First-principles data

At the HSE06 level, Ti$_{2}$ZnPb (P4/mmm, tetragonal) (on the lattice of Ti2ZnGa) shows a lowest zone-centre optic mode frequency (negative when imaginary) of 164.6 cm^-1.
According to HISS+SOC, RhPt$_{2}$NiAl$_{4}$ (Cmmm, orthorhombic) has a calculated E$_{g}$ of 0.00 eV.
At the HSE06 level, Sc$_{3}$AlO (Pmmm, orthorhombic) shows a mean density of states in a window of roughly ±0.2 eV centred on E$_{F}$ of 0.412 states/eV per atom.
According to r2SCAN+rVV10, LaNiGe$_{3}$ (I4mm, tetragonal) has an atomic volume of 18.6 Å^3/atom.
According to PBEsol, Pd$_{2}$Ga$_{2}$Ge (P$\bar{3}$m1, trigonal) has an atomic volume of 16.3 Å^3/atom.
At the BLYP level, AlNiCu$_{2}$ (Pmm2, orthorhombic) shows an atomic volume of 12.7 Å^3/atom.
At the OFR2 level, Nb$_{5}$C$_{2}$N$_{3}$ (P$\bar{6}$m2, hexagonal) shows an atomic volume of 11.0 Å^3/atom.
At the PET-OMAD-S (machine-learned potential) level, Mg$_{2}$Zn$_{3}$Al (R$\bar{3}$m, rhombohedral) (+0.8% biaxial strain in the (0001) plane) shows a lowest zone-centre optic mode frequency (negative when imaginary) of 62.86 cm^-1.
At the PBEsol level, Ti$_{4}$WCu$_{3}$ (P4/mmm, tetragonal) shows a spin polarization near E$_{F}$ of 0.16 %, a shear modulus (VRH average) of 51.66 GPa, a VRH Young's modulus of 139.2 GPa, a second-order elastic constant C$_{11}$ of 205.1 GPa, a second-order elastic constant C$_{12}$ of 144.9 GPa and a second-order elastic constant C$_{13}$ of 123.8 GPa.
According to PBEsol+D3(BJ), MgCd$_{4}$O$_{5}$ (I$\bar{4}$, tetragonal) (remark: doubtful: it includes the strain energy of another functional's geometry) has a formation energy of -1.32 eV atom⁻¹.
According to PBEsol, LaInSiSn (Pmmm, orthorhombic) has a formation energy of -0.45 eV atom⁻¹.
At the PBEsol level, titanium orthosilicate (Cmmm, orthorhombic) shows a m$_{e}$* of 0.82 m0.
At the PBEsol level, Ag$_{4}$Ta$_{2}$AsPO$_{12}$ (P1, triclinic) shows a bulk elastic modulus of 67 GPa.
At the SevenNet-l3i5 (machine-learned potential) level, ZrIrRhNi (Pmmm, orthorhombic) shows a formation energy of -0.61 eV atom⁻¹.
According to HSE06, MgCdTeS (Pm, monoclinic) (+1.8% shear strain between [001] and [010]) has a calculated direct gap E$_{g}$,dir of 1.898 eV, an energy difference ΔE with respect to the unstrained lattice of 0.365 meV per atom and a σ$_{shear}$ of 0.219 GPa.
According to r2SCAN+rVV10, Ti2SSeTe2 (P3m1) (-1.2% biaxial strain in the (0001) plane) has an atomic volume of 23.8 Å^3/atom.
In the lab, unstrained CaMoO4 (I41/a) shows a band gap of 3.87 eV (powder, optical band gap). At the HSE06 level, scheelite-type calcium molybdate (I4$_{1}$/a, tetragonal) (+3% biaxial strain in the (110) plane, other dimensions held) shows a calculated direct gap E$_{g}$,dir of 4.861 eV.
According to vdW-DF-cx, KCu2BiCl6 (R-3) has a calculated E$_{g}$ of 2.06 eV.
At the PET-OMAD-S (machine-learned potential) level, TaNbCuAl$_{3}$ (R3m, rhombohedral) shows a formation energy of -0.37 eV atom⁻¹.
According to BEEF-vdW, anti-ThCr2Si2-type Gd$_{2}$BiO$_{2}$ (+1% uniaxial strain along [001]) has an atomic volume of 21.8 Å^3/atom.
At the HSE06 level, BaMgAsBr (P4/nmm) shows a lowest zone-centre optic mode frequency (negative when imaginary) of 41.63 cm^-1.
At the GAM level, Cu2GaAlSeS3 (P1) shows a lowest zone-centre optic mode frequency (negative when imaginary) of 65.83 cm^-1.
According to PBEsol, Sc$_{6}$BCSn$_{2}$ (Fm$\bar{3}$m, cubic) has a longitudinal sound speed in the polycrystalline material of 6.641 km/s, a transverse elastic wave velocity in the polycrystal of 4.154 km/s and a Θ$_{D}$ (elastic) of 512.8 K.
Measurements on CaF2 (Fm-3m) find an exciton binding energy of 1 eV (single crystal, from exciton peak to conduction band bottom, spectra accuracy about 0.6 eV, X-ray emission/quantum yield spectra) and a refractive index of 1.43 (typical value). According to HSE06+BSE, calcium fluoride (P4$_{2}$/mnm, tetragonal) has an E$_{b}$ (lowest direct exciton) of 1.690 eV, a lowest optically allowed excitonic transition energy of 7.600 eV and a RI at 589 nm (incl. excitons) of 1.516.